| formula | space group | system | expt. | functional | theoretical energy band gap [eV] |
|---|---|---|---|---|---|
| Hf2TiSnO8 | Immm | +0.75% uniaxial strain along [010] | - | rSCAN | 2.33 |
| PbSbAsO6 | P-31c | - | - | DFT (PBE) | 2.04 |
| tantalum vanadium oxide (TaVO5) | I4mm | using the TaNbO5 cell parameters | - | r2SCAN+rVV10 | 0.28 |
| ordered Hf0.25Zr0.75O2 | P-4m2 | - | - | HSE06@PBE | 6.19 |
| titanium dioxide-II | - | - | TiO2 (Pbcn): band gap = 3.18 eV (powder, nanostructure, valence-loss EELS and UV-VIS diffuse reflectance) | GFN1-xTB (tight binding) | 2.04 |
| niobium zirconium titanium oxide (NbZrTi2O8) | I-4m2 | - | - | DFT (PBEsol) | 0.00 |
| magnesium zinc oxide (MgZn2O3) | P3m1 | ordered P3m1 structure with 33% unlike-atom pairs | MgZn2O3 (alloy, P63mc): band gap = 3.99 eV (film, optical transmission) | HSE06@PBE | 3.09 |
| cadmium magnesium tin oxide (Cd3MgSn2O8) | Pm | - | - | DFT (PBEsol) | 0.93 |
| ZrSiC2 | P3m1 | under biaxial strain of -1% in the (0001) plane | - | HSE06 hybrid DFT | 1.24 |
| rhombohedral aluminum carbide | - | - | band gap = 2.3 eV (single crystal, optical absorption) | r2SCAN meta-GGA | 1.69 |
| ZrVMo2Si4 | Pmm2 | - | - | DFT (PBE) | 0.00 |
| intermetallic CuHfTiBi3 | Pmm2 | shear strain of +4.5% between the [001] and [100] directions | - | DFT (PBEsol) | 0.00 |
| zinc aluminum tin nitride (ZnAl6SnN8) | Pm | uniaxial strain ε = -4.5% along [010] | - | DFT (PBE) | 2.00 |
| SrPbNd4O8 | Amm2 | +1.5% biaxial strain in the (010) plane | - | DFT (PBE) | 0.55 |
| GeSi2N4 | Pm | (001) biaxial strain, ε_∥ = +2%, ε_⊥ = 0 | - | HSE06@PBE | 4.38 |
| ordered CdSe0.75Te0.25 | P3m1 | under biaxial strain of +1.2% in the (0001) plane | - | HSE06 hybrid DFT | 0.96 |